- TiH2Cl3 in P6_3/mmc, no. 194: r²SCAN+U+rVV10 mean atomic volume 21 Å^3/atom
- Na2PbVBr6 in R3, no. 146: r²SCAN+U+rVV10 mean atomic volume 29 Å^3/atom
- Cs2HgAlBr5 in I4mm, no. 107: r²SCAN+rVV10 mean atomic volume 34 Å^3/atom
- Na2NpSbTe4 in P2/m, no. 10: r²SCAN+rVV10 mean atomic volume 32 Å^3/atom
- RaMnF4 in Cmc21: r²SCAN+U mean atomic volume 17 Å^3/atom
- KCeBe2H8 in R-3m: DFT-r2SCAN mean atomic volume 11 Å^3/atom
- ZrNi6Ga6 in Immm: DFT-r2SCAN mean atomic volume 13 Å^3/atom
- SrTl3 in Pm-3m: DFT-r2SCAN mean atomic volume 30 Å^3/atom
- Na2FeH2F8 in C2/m: r²SCAN+U mean atomic volume 11 Å^3/atom
- MgNi4B4 in P4_2/n, no. 86: DFT-r2SCAN mean atomic volume 10 Å^3/atom
- Ir4PtAl5 in P4/mmm, no. 123: DFT-r2SCAN mean atomic volume 14 Å^3/atom
- NiAu6Zn in P4/mmm, no. 123: DFT-r2SCAN mean atomic volume 16 Å^3/atom
- La6BiSe5 in C2/m, no. 12: r²SCAN+rVV10 mean atomic volume 29 Å^3/atom
- Na3In3USe8 in R-3m, no. 166: r²SCAN+rVV10 mean atomic volume 26 Å^3/atom
- RbMnScTe3 in Cmcm, no. 63: r²SCAN+rVV10 mean atomic volume 32 Å^3/atom
- manganese antimonate (MnSb2O6) in C2/m, no. 12: r²SCAN+U mean atomic volume 12 Å^3/atom [expt.: MnSb2O6 (P321): volume 11.75 Å³/atom (diffraction)]